Calculations on Ir(100) [Fm-3m] deposited on CdP2(100) [Pna21] with r2SCAN+rVV10 yield a minimum distance across the interface d_min of 2.36 Å and an interfacial dipole of 1.73 eV. With r2SCAN+rVV10 with HSE06 band edges, we obtain for a Bi2Te2Se(0001) [R-3m]/BiVO4(010) [C2/c] junction a ΔE_v (Bi2Te2Se relative to BiVO4) of 2.24 eV and a ΔE_c (Bi2Te2Se relative to BiVO4) of -0.605 eV. With DFT-r2SCAN, we obtain for CuScS2 in P3m1, No. 156 a calculated energy band gap of 1.09 eV. Experimentally, it has a band gap of 2.05 eV (powder, diffuse reflection spectroscopy). Calculations on K2Ca(SeO3)2 in R-3m, No. 166 with r2SCAN+rVV10 yield a net magnetization of 0.00 μB/atom. With r2SCAN+rVV10 with HSE06 band edges, we obtain for a Li2O(111) [Fm-3m]/ZnAl2O4(111) [Fd-3m] junction a ΔE_v (Li2O relative to ZnAl2O4) of 0.448 eV and a ΔE_c (Li2O relative to ZnAl2O4) of 1.08 eV. With r2SCAN+rVV10, we obtain for GaF3(0001) [R-3c] deposited on SiC2N4(111) [Pn-3m] a minimum distance across the interface d_min of 1.68 Å and an interfacial dipole of 1.20 eV. With r2SCAN+rVV10, we obtain for Fm-3m Au(111) on P212121 KAs(010), fit 2 (remark: this method failed a lab check: work of separation) a work of separation of 0.676 J/m². Calculations on a-Hf0.9Er0.1O1.95/GaN with DFT-r2SCAN (remark: a learned potential made the glass) yield a density ρ of the insulating film of 9.01 g/cm^3 and an ε_∞ of the gate dielectric of 4.08. Calculations on I4/mmm OsAl2(110) on R-3c Al2O3(01-12), fit 2 with r2SCAN+rVV10 yield a work of separation of 1.53 J/m², a minimum distance across the interface d_min of 1.91 Å and an interfacial dipole of 0.596 eV. With r2SCAN+rVV10 with HSE06 band edges, we obtain for an AgScO2(0001) [R-3m]/BaO2(001) [I4/mmm] junction a ΔE_v (AgScO2 relative to BaO2) of 0.773 eV and a ΔE_c (AgScO2 relative to BaO2) of 0.438 eV. With r2SCAN+rVV10, we obtain for Cmc21 Ag5SbS4(010) on R-3m Bi2Te2Se(0001), fit 2 a work of separation of 0.236 J/m², a minimum distance across the interface d_min of 3.40 Å and an interfacial dipole of 0.196 eV. With r2SCAN+rVV10 with HSE06 band edges, we obtain for P-3m1 Ge2Sb2Te5(0001) on P63/mmc Zr2N2S(0001) a ΔE_v (Ge2Sb2Te5 relative to Zr2N2S) of 1.05 eV and a ΔE_c (Ge2Sb2Te5 relative to Zr2N2S) of -0.0459 eV. With r2SCAN+rVV10, we obtain for TiAl(101) [P4/mmm] deposited on InGaO3(0001) [P63/mmc] (remark: this method failed a lab check: work of separation) a work of separation of 3.22 J/m². With r2SCAN+rVV10, we obtain for Fm-3m Cu(110) on Pbca ZnAs(100) (remark: this method failed a lab check: work of separation) a work of separation of 1.88 J/m². With DFT-r2SCAN, we obtain for the LiCu3 (112) surface in I4/mmm, No. 139 a surface energy per unit area of 1.22 J/m². Calculations on a Hf2N2S(0001) [P-3m1]/Te2O5(100) [P21] junction, fit 3 with r2SCAN+rVV10 with HSE06 band edges yield a ΔE_v (Hf2N2S relative to Te2O5) of 1.24 eV and a ΔE_c (Hf2N2S relative to Te2O5) of -0.340 eV. Calculations on LaAlO3(110) [Pm-3m] deposited on Sb2S3(101) [Pnma] with r2SCAN+rVV10 yield a work of separation of 0.648 J/m², a minimum distance across the interface d_min of 2.09 Å and an interfacial dipole of -0.606 eV. With HSE06+SOC, we obtain for an InPSb (Sb content 93.75%)/Zn0.0625Cd0.5625Mg0.375Te heterostructure (substrate: MgTe(110)) (remark: this method failed a lab check: barrier for electrons) a ΔE_c (Zn0.0625Cd0.5625Mg0.375Te relative to InP0.0625Sb0.9375) of 0.840 eV. With r2SCAN+rVV10, we obtain for NiAl(110) [Pm-3m] deposited on NiO(100) [Fm-3m] (remark: this method failed a lab check: work of separation) a work of separation of 1.98 J/m². Calculations on Sc5GeTe4 in R-3m, No. 166 with r2SCAN+rVV10 yield a modulus of elasticity in shear of 40 GPa and a Young's modulus of 100 GPa. Calculations on Ni(111) [Fm-3m] deposited on Ca2PI(0001) [R-3m] with r2SCAN+rVV10 (remark: this method failed a lab check: work of separation) yield a work of separation of 0.472 J/m². Calculations on a SrTa4O11(10-12) [P6322]/Rh2S3(001) [Pbcn] junction, fit 2 with r2SCAN+rVV10 with HSE06 band edges yield a ΔE_v (SrTa4O11 relative to Rh2S3) of -3.16 eV and a ΔE_c (SrTa4O11 relative to Rh2S3) of 0.604 eV. With r2SCAN+rVV10 with HSE06 band edges, we obtain for Ru(0001) on Li3PO4(010) (lithiophosphate structure) a Schottky barrier to the conduction band of 4.00 eV. Calculations on TiSi2(010) [Fddd] deposited on SrCaGe(001) [Pnma] with r2SCAN+rVV10 yield a minimum distance across the interface d_min of 2.64 Å and an interfacial dipole of 2.09 eV.